Computed values

We ran PBE on hexagonal magnesium boron nitride and found that its atomic volume is 12.7 Å^3/atom. Measurements on it find a volume of 12.46 Å³/atom (diffraction). When Rh3DyC (Pm-3m) is calculated with r²SCAN, the D<sub>calc</sub> is 11.28 g/cm3, the signed distance to the hull of all other phases (positive above) is 17 meV atom⁻¹ and the DOS at E<sub>F</sub> is 0.10 per eV per atom. When TlCdO<sub>2</sub>Cl (C2/m, no. 12) is calculated with HSE06, the calculated minimum vertical gap between the valence and conduction bands is 1.80 eV and the D<sub>calc</sub> is 6.67 g/cm3. When EuBi<sub>2</sub>O<sub>4</sub>Cl (P4/mmm, no. 123) is calculated with PBE, the atomic volume is 17.7 Å^3/atom. Experiment gives it a volume of 16.82 Å³/atom (diffraction). When TlI-type silver chloride (Cmcm, no. 63) is calculated with r²SCAN, the net magnetic moment μ is 0.00 μ_B/atom. We ran r²SCAN on beta-vanadium pentoxide (P2<sub>1</sub>/m, no. 11) and found that its atomic volume is 11.6 Å^3/atom. Experiment gives V2O5 (Pmmn) a volume of 12.80 Å³/atom (292 K, diffraction). We ran r²SCAN on KCa(OH)3 (P1) and found that its net magnetic moment μ is 0.00 μ_B/atom. When Li<sub>2</sub>AuCl<sub>3</sub> (R-3m, no. 166) (compare: mixture) is calculated with PBE against the same mixture, the PBE energy relative to the mixture of competing phases is 17 meV atom⁻¹.